HSE06 predicts that Al$_2$O$_3$ (space group R$\bar{3}$c) has a theoretical band gap of 8.21 eV. Experiment gives Al2O3 (R-3c) a band gap of 8.8 eV. dielectric-dependent hybrid r2SCAN gives ScN (space group Fm$\bar{3}$m) a theoretical band gap of 0.92 eV. Measurements on ScN (Fm-3m) find a band gap of 0.9 eV.